Compound; Symmetry; Case; Theory; Remark; Result; experimental value
MnOs; Pm-3m, cubic; (110) slab; r2SCAN meta-GGA; -; surface energy per unit area 2.83 J m⁻²; -
double perovskite Sr₂CuTeO₆; -; -; HSE06 hybrid DFT; -; "Λ at κ_cum/κL = 0.5 (HSE06 phonon BTE, 300 K) 6.3 nm; 4-phonon scattering normalised by total scattering for heat-transporting modes at room temperature (phonon Boltzmann equation, HSE06 hybrid DFT) 19.1 %; HSE06 isotope effect P = κ_pure/κ_nat − 1 on the lattice thermal conductivity at room temperature 0.26 %"; -
TmCo₂Ga₃; Cmcm, orthorhombic; -; r2SCAN meta-GGA; 4f moments left out; "maximum local moment m_max 0.81 μB; saturation magnetisation μ_0M_s 0.00 T; magnitude of the spin polarisation of the Fermi-level density of states 0.00 %; energy advantage of parallel spin alignment over the best alternative arrangement -11 meV per magnetic atom"; -
α-SrSiO3; C2/c; (10-1) surface; r2SCAN+rVV10; -; ionization energy 6.52 eV; -
FeCo; Fd-3m; -; r2SCAN meta-GGA; -; ΔHf -0.10 eV/atom; -
Cu₂Ga₂Te₃Se; C2, monoclinic; -; HSEsol, of the electrons alone, at long wavelengths; -; "birefringence Δn 0.037; refractive index 3.053"; -
YPd₅As; P4/mmm, tetragonal; -; r2SCAN meta-GGA; -; "calculated density 9.71 g/cm³; energy relative to competing phases -11 meV/atom; density of states at the Fermi energy 0.31 per eV per atom"; -
MgSiO₃; Pbcn, orthorhombic; -; Meep, on r2SCAN with the gap of HSE06; -; "wire-grid polarizer extinction ratio at 193 nm 0.1 dB; transmission of the wire grid at 193 nm 97 %"; -
La₅Fe₂B₆; R-3m, rhombohedral; -; Meep, on r2SCAN+rVV10; -; "image contrast of the mask's dense lines 93.9 %; reticle-induced offset in best focus between two pitches 10.8 nm"; -
Li₄CoF₇; F-43m, cubic; -; r2SCAN+U, with HSE06's ε∞; -; top of the phonon spectrum at Γ with the LO–TO correction applied 676 cm⁻¹; -
Sc₂O; I4₁/amd, tetragonal; (101) slab; r2SCAN meta-GGA; -; surface energy per unit area 1.49 J m⁻²; -
CoRh₂O₄; Fd-3m, cubic; -; r2SCAN+U; -; magnetic moment per atom 0.00 μ_B/atom; -
CuHg2BS4; I-42m; -; r2SCANh; -; εs 21.0; -
SO2; Aea2; -; r2SCAN+rVV10; -; magnetic moment per atom 0.00 μ_B/atom; -
Pr₄AsSe₃; I4/mmm, tetragonal; -; r2SCAN+rVV10; -; "calculated density 6.67 g/cm³; energy relative to competing phases 3 meV/atom; density of states at the Fermi energy 0.42 per eV per atom"; -
Ba₃VO₆; Cmc2₁, orthorhombic; -; an independent-particle absorption spectrum (r2SCAN, shifted to HSE06's gap); -; "photon energy at α = 1 × 10⁴ cm⁻¹ 1.23 eV; Δn(ω→0) in the IPA 0.841; n(0) (IPA) 2.18; electronic contribution to the relative permittivity at the independent-particle level 4.76; photovoltaic efficiency limit for an absorber thickness of 50 nm 14.9 %; calculated absorption onset relative to the band gap 0.10 eV"; -
LaCrAsO₆; Cc, monoclinic; -; r2SCAN+U; without scattering by spins; "r2SCAN+U phonon thermal conductivity in the a direction at room temperature from Boltzmann transport theory 5.00 W m⁻¹ K⁻¹; lattice thermal conductivity along the b axis at room temperature (BTE, r2SCAN+U) 4.40 W m⁻¹ K⁻¹; c-axis lattice thermal conductivity at room temperature from the Boltzmann transport equation with r2SCAN+U 3.20 W m⁻¹ K⁻¹; largest eigenvalue of κ_lat (r2SCAN+U, phonon BTE, T = 300 K) 5.00 W m⁻¹ K⁻¹; κl,avg (300 K, isotopically pure, BTE, r²SCAN+U) 4.20 W m⁻¹ K⁻¹"; -
Sc₂Si; Pnma, orthorhombic; -; DFT (PBEsol); -; bulk modulus B0 85 GPa; -
β-VTeO₄; -; -; r2SCAN+U; -; mean atomic volume 13.6 Å^3/atom; volume = 13.41 Å³/atom (diffraction)
MgCd₂ZnTe₄; I-4, tetragonal; -; HSE06 hybrid DFT; -; calculated smallest valence-to-conduction band separation at the same k-point 2.14 eV; -
K₃Ag₃P₂; R-3m, rhombohedral; -; r2SCAN+rVV10; -; bulk modulus B0 31 GPa; -
Zr5Sn3B; P63/mcm; -; r2SCAN meta-GGA; -; mean atomic volume 20.5 Å^3/atom; -
Mg₂ZnBN₃; P6₃/mmc, hexagonal; -; HSE06 hybrid DFT; -; magnetic moment per atom 0.00 μ_B/atom; -
hexagonal ZnTe; P6₃mc, hexagonal; -; r2SCAN+rVV10; -; "rigidity modulus 25 GPa; Young's modulus 64 GPa"; "ZnTe (F-43m): shear modulus = 23.5 GPa; ZnTe (zincblende, F-43m): Young's modulus = 64 GPa (isotropic polycrystal average)"